T-50 B: calculated and measured properties

Density. Experiment gives 2.31 g/cm³ (tetragonal (50 atoms per cell)). Calculations give 2.33 g/cm³ with r2SCAN meta-GGA.

Volume. In the lab it is 7.68 Å³/atom (diffraction) and 8.12 Å³/atom (297 K, diffraction). Calculations give 7.7 Å³/atom with r2SCAN meta-GGA.